Crystal; Symmetry; Case; Method; Remark; Result; expt.
VPdSi; P-62m; -; GGA-PBE; not the ground state; ΔE_f -0.47 eV per atom; -
VWO5; I4mm, No. 107; lattice parameters set to ZrWO5 values; RPBE; -; density of states N(E) averaged over approximately E_F ± 0.2 eV 0.436 states/eV per atom; -
AuTe2I; Pmma; -0.8% uniaxial strain along [010]; r²SCAN; -; "first-shell Au bond distance (max.) 2.707 angstrom; mean transverse strain ε_trans 0.254 %"; -
CdPTe3; C2/m, No. 12; [100] axis strained uniaxially by -1.5%; PBE+D3(BJ); -; first-shell Cd bond distance (max.) 3.006 angstrom; -
Ti2GeSi3; Aem2, No. 39; -; r²SCAN; -; average volume per atom 14.6 A^3/atom; -
Cu2Ga2SSe3; -; sheet; GGA-PBEsol; -; density of states N(E) averaged over approximately E_F ± 0.2 eV 0.085 states/eV per atom; -
Y2Mn2O7; Fd-3m, No. 227; biaxial ε_∥ = -1%, (110) plane; GGA-PBEsol; -; average volume per atom 10.7 A^3/atom; unstrained Y2Mn2O7 (Fd-3m): volume = 11.06 Å³/atom (298 K, diffraction)
platinum dibismuthide; P-3m1, No. 164; initial space group P-3m1; GGA-PBEsol; -; ΔE_f -0.20 eV per atom; -
LaAgV2O6; P4/mmm, No. 123; under 4 GPa; GGA-PBEsol; -; total magnetic moment per atom 0.13 Bohr magnetons per atom; -
TaVC; P3m1, No. 156; -; LDA; -; ΔE_f -0.52 eV per atom; -
Ba2HfZrO6; Fm-3m, No. 225; lattice parameters set to Ba2ZrTiO6 values; LDA; -; lowest zone-centre optic mode frequency (negative when imaginary) -83.67 1/cm; -
L10 NiZn; P4/mmm; -0.8% biaxial strain in the (001) plane; GGA-PBE; -; lowest zone-centre optic mode frequency (negative when imaginary) 205.4 1/cm; -
Pb2Pd3As; R-3m; -; GGA-PBE; -; average volume per atom 19.9 A^3/atom; Pb2Pd3As (Cmc21): volume = 19.69 Å³/atom (diffraction)
FeCoB2; P2_1/m, No. 11; -; PET-OMat-S (machine-learned potential); -; ΔE_f -0.36 eV per atom; -
WMoSe4; P-6m2, No. 187; biaxial ε_∥ = +2.4%, (0001) plane; LDA; without LO-TO splitting; highest phonon wavenumber at q = 0 (without LO–TO splitting) 348 1/cm; -
GaInN2; R3m, No. 160; -; PET-OMat-S (machine-learned potential); -; ΔE_f -0.17 eV per atom; -
Sc2InAl3Cu3O12; Cm; -; SevenNet-0 (machine-learned potential); -; bulk modulus K 161 GPa; -
MgZn3O4; P3m1; +2.4% biaxial strain in the (0001) plane; rigid-ion Morse (force field); -; average volume per atom 11.8 A^3/atom; -
PbCdBr4; P2/m, No. 10; -; LDA; -; harmonic mean of the directional hole effective masses 1.167 m₀; -
Sn5C4Ge; R3m, No. 160; -; PET-MAD-S 1.6 (machine-learned potential); doubtful: it relaxed to a cell whose proportions differ from the given one's by over 8%; "arithmetic mean of the Voigt and Reuss shear moduli 53.98 GPa; isotropic Young's modulus in the Voigt–Reuss–Hill (VRH) scheme 138.5 GPa; c11 187.7 GPa; c12 63.92 GPa; c13 59.38 GPa; c33 215.2 GPa"; -
L10 PdNi; P4/mmm, No. 123; -; PET-OMat-S (machine-learned potential); -; lowest zone-centre optic mode frequency (negative when imaginary) 180.9 1/cm; -
VMo3N4; P-3m1; -; r²SCAN; -; density of states N(E) averaged over approximately E_F ± 0.2 eV 0.398 states/eV per atom; -
Mn5Si3-type pentavanadium trisilicide; -; -; GGA-PBE; -; "density of states N(E) averaged over approximately E_F ± 0.4 eV 0.936 states/eV per atom; largest local magnetic moment (spin contribution) 0.000 Bohr magnetons; spin polarisation in the vicinity of the Fermi level 2.70 %"; -
B-niobium pentoxide; C2/c, No. 15; [010] axis strained uniaxially by -1.6%; HSE06+D3(BJ); -; calculated direct gap E_g,dir 4.193 eV; unstrained Nb2O5 (orthorhombic, Pbam): band gap = 3.5 eV
Zr2PtNiSi2; P21/m; -; GGA-PBEsol; -; d_avg (Zr site to first-shell neighbours) 2.944 angstrom; -
In5Ga3Te8; C2, No. 5; -; PET-OMAD-S (machine-learned potential); -; ΔE_f -0.25 eV per atom; -
BaCdPF; P4/nmm; +3% biaxial strain in the (001) plane; LDA; without LO-TO splitting; highest phonon wavenumber at q = 0 (without LO–TO splitting) 288 1/cm; -
TlMn6VO12; C2/m, No. 12; -; r²SCAN; -; total magnetic moment per atom 1.15 Bohr magnetons per atom; -
tantalum pentoxide; Cm, No. 8; -; r²SCAN; -; shortest bond length from O to its first coordination sphere 1.861 angstrom; -
Fe2H3P3O9; P6_3/m, No. 176; -; GGA-PBE; "not the ground state; doubtful"; harmonic mean of the directional hole effective masses 4.604 m₀; -
FeNi; R-3m, No. 166; lattice parameters set to FePd values; GGA-PBEsol; -; total magnetic moment per atom 1.78 Bohr magnetons per atom; unstrained Fe0.5Ni0.5 (alloy, Fm-3m): saturation moment per atom = 1.65 μB (magnetisation)
Ga2B4N5As; P3m1, No. 156; -; PBE+D3(BJ); -; "density 4.214 g/cm3; average nearest-neighbor distance 1.720 angstrom; unit cell dimension a 2.583 angstrom; lattice constant c 22.35 angstrom; mean distance between the gallium site and the 3 closest atoms 2.260 angstrom"; -